crystal & space group & method & remark & result & lab value \\
\hline
LiTlNpSe$_{3}$ & #63 & r2SCAN+rVV10 & - & effective electron mass in the c direction 1.6 m_e; electron m* (∥ a) 3.5 m_e; m$_{e}$*[010] 22 m_e & - \\
Ag$_{7}$S$_{5}$ & #12 & DFT-r2SCAN & - & unscreened plasma energy of the conduction electrons 3.17 eV; lowest principal unscreened plasma frequency 1.16 eV; lowest-energy plasmon 15.59 eV; Q$_{LSP}$ (−ε′/ε″) at 633 nm 0.35; solar absorptance at zero transmittance 55 %; visible light transmittance of a 10 nm film 78 % & - \\
Sc$_{4}$AuSiN & #63 & DFT-r2SCAN & - & mean Sc Bader volume 11.3 Å^3; mean Au Bader volume 35.7 Å^3; mean Si Bader volume 33.8 Å^3; mean N Bader volume 13.5 Å^3 & - \\
FeVO4 & I-4 & r2SCAN+U & - & largest magnetic moment from the spin density integrated over an atomic sphere 3.78 Bohr magnetons & FeVO4 (P-1): ordered moment 4.51 μB (for Fe, the largest of three sites, along the ellipse's major axis, at 2 K, by neutron diffraction) \\
Fe$_{6}$Rh$_{3}$N & #166 & DFT-r2SCAN & - & N_3d(E$_{F}$) of Fe in states/(eV·Fe atom) 0.69; N_4d(E$_{F}$) of Rh in states/(eV·Rh atom) 0.53; N_2p(E$_{F}$) of N in states/(eV·N atom) 0.30 & - \\
Sr$_{3}$Mg$_{7}$Pt$_{4}$ & #12 & DFT-r2SCAN & metallic, and in good metals electrons carry most of the heat & K/G 2.26; speed of longitudinal sound waves 3.80 km/s; v$_{t}$ 2.00 km/s; average speed of sound 2.24 km/s; T$_{D}$ 235 K; minimal lattice thermal conductivity (k$_{min}$) 0.54 W/(m K) & - \\
MgBeS$_{2}$ & #115 & r2SCAN+SOC & - & valence-band spin splitting 0.00 meV; conduction-band spin splitting 0.00 meV & - \\
1T-platinum(IV) selenide & - & r2SCAN+rVV10 & - & ħω_p 0.95 eV; root mean square (RMS) electron velocity on the Fermi surface 3.25 ×10⁵ m/s; interconnect figure of merit ρλ 187 ×10⁻¹⁶ Ω m²; smallest intraband plasma frequency 0.88 eV; Drude plasma energy (maximum over directions) 1.06 eV; ρ × λ (best axis) 152 ×10⁻¹⁶ Ω m² & plasma energy 1.09 eV (in the basal plane, 10 K, Drude-Lorentz fit to infrared conductivity) \\
Pt$_{3}$Sn$_{2}$Sb & #63 & DFT-r2SCAN & - & 5d-projected electron count per Pt site in the occupied bands 9.0; platinum 5d band centre (filled states only, Fermi level at zero) -3.94 eV; 5s-projected electron count per Sn site in the occupied bands 1.5; tin 5s band centre (filled states only, Fermi level at zero) -7.85 eV; 5p-projected electron count per Sn site in the occupied bands 2.5; tin 5p band centre (filled states only, Fermi level at zero) -3.96 eV & - \\
K$_{2}$UWO$_{6}$ & #139 & r2SCAN+U & - & electron density-of-states effective mass 6.5 m_e; N$_{c}$ at 300 K 4.2e+20 per cm³; energy of the next same-spin conduction band above the lowest conduction band 0.00 eV; hole effective mass 4.9 m_e; valence-band density-of-states effective mass 12 m_e; VB effective density of states at 300 K 1.1e+21 per cm³ & - \\
AgAsO$_{3}$ & #12 & r2SCAN shifted to the HSE06 gap & - & n (E ∥ b, λ = 589 nm) 2.04; refractive index at 589 nm at 19° to the c axis 2.09; refractive index for 589 nm light polarised at an angle of 41° to the a-axis 2.15 & - \\
Ce$_{6}$O$_{5}$N & #12 & DFT-r2SCAN & - & N_5d(E$_{F}$) of Ce in states/(eV·Ce atom) 0.34; N_4f(E$_{F}$) of Ce in states/(eV·Ce atom) 0.58; N_2p(E$_{F}$) of O in states/(eV·O atom) 0.019; N_2p(E$_{F}$) of N in states/(eV·N atom) 0.028 & - \\
Na$_{5}$SrCl$_{7}$ & #63 & DFT-r2SCAN & - & energy separation between the two highest valence bands 0.00 eV & - \\
AuSn$_{4}$P$_{2}$ & #12 & r2SCAN+rVV10 & - & C$_{46}$ 6.2 GPa & - \\
La$_{2}$SF$_{4}$ & #166 & r2SCAN shifted to the HSE06 gap & - & long-wavelength limit of the optical refractive index n$_{∞}$ 1.93; electronic part of the relative permittivity (ε$_{el}$) 3.72; RI at 589 nm 1.97; long-wavelength birefringence 0.012; Δn(589 nm) 0.014; Abbe number (ν$_{d}$) 30 & - \\
La$_{3}$Pt$_{2}$AgIn$_{3}$ & #189 & DFT-r2SCAN & - & C$_{11}$ 119 GPa; C$_{12}$ 50.5 GPa; C$_{13}$ 75.4 GPa; C$_{33}$ 114 GPa; C$_{44}$ 46.4 GPa & - \\